First-principles data

According to PBE+D3(BJ), Bi1 Se4 Ta1 in P-6m2 has a V/N of 24.2 Å³/atom.
At the WC level, Ge1 Si1 W1 in Cmcm (+1.6% uniaxial strain along [100]) (remark: doubtful) shows a N(E) within ~0.2 eV of EF of 0.148 states/eV per atom.
At the PBE+D3(BJ) level, I2 In1 Nb1 P2 in P2/m shows a minimum first-shell distance around Nb of 2.446 Å and a first-shell Nb bond distance (max.) of 2.446 Å.
According to PET-OMat-S (machine-learned potential), Li2 O4 Ti1 Zn1 in P-6m2 has an isotropic shear modulus μ (Hill approximation) of 40.76 GPa, an E_Hill of 109.1 GPa, a second-order elastic constant C11 of 170.0 GPa, a second-order elastic constant C12 of 131.8 GPa, a second-order elastic constant C13 of 60.01 GPa and a second-order elastic constant C33 of 178.9 GPa.
According to AM05, As2 Ga3 In1 Sb2 in P3m1 (+0.8% biaxial strain in the (0001) plane) has an energy difference ΔE with respect to the unstrained lattice of 1.274 meV/atom and an average in-plane stress (tensile positive) of 0.897 GPa.
According to DFT-LDA, Ge1 Pb5 Si2 in Cm has a N(E) within ~0.2 eV of EF of 0.193 states/eV per atom.
According to DFT (PBEsol), Ag3 Mg1 in P6_3/mmc (on the lattice of MgCd3) (remark: without LO-TO splitting) has a top zone-centre optical mode of 180 cm^-1.
According to DFT-LDA, alpha-GeS (+3.6% biaxial strain in the (100) plane, other dimensions held) has an effective mass of electrons of 0.27 m_0.
At the PBE+D3(BJ) level, Nb1 S4 Sc1 in P2/m (+0.75% biaxial strain in the (100) plane) shows a first-shell Sc bond distance (max.) of 2.569 Å and an ε⊥ (normal to the (100) plane) of -0.292 %.
In the lab, TiSi (Pnma) shows a = 6.55, b = 3.64, c = 4.99 Å (published cell of synthetic TiSi, on the paper's own axes). In the lab, TiSi (Pnma) at ambient pressure shows a density of 4.32 g/cm³ (X-ray). According to DFT (PBE), FeB-type TiSi in Pnma (at 10 GPa) has a lattice parameter along the a axis of 6.375 Å, a lattice constant b of 3.582 Å, a unit-cell parameter c of 4.916 Å, a mass density of 4.494 g/cm^3, an average nearest-neighbor distance of 2.440 Å and a minimum first-shell distance around Si of 2.364 Å.
At the HSE06@PBE level, Ba1 O6 Sr1 Zr2 in Amm2 (+1% uniaxial strain along [001], other dimensions held) shows a calculated Eg of 5.14 eV.
At the PW91 level, GeSi3O8 in P-4 (+0.5% biaxial strain in the (001) plane) shows a V/N of 14.7 Å³/atom.
At the LAK level, a two-dimensional structure of B2 N1 P1 (remark: doubtful: the differences between the cells may be largely numerical noise or rounding) shows an effective mass of electrons of 0.60 m_0.
According to r2SCAN meta-GGA, Mn2 Te3 Zn1 in P-3m1 (-1.5% uniaxial strain along [0001]) has a magnetization M of 1.52 μB per atom.
According to DFT-LDA, Sn2Si3Ge5 in Imm2 (-1.5% uniaxial strain along [010]) has an energy difference ΔE with respect to the unstrained lattice of 2.184 meV/atom and a stress along the uniaxial loading direction (positive for tension) of -2.050 GPa.
In the lab, S1 Sn1 (orthorhombic (GeS-type, Pnma)) shows a band gap of 1.09 eV (single crystal, 300 K, optical absorption). According to r2SCAN meta-GGA, S1 Sn1 in Cmce has a calculated Eg of 0.77 eV.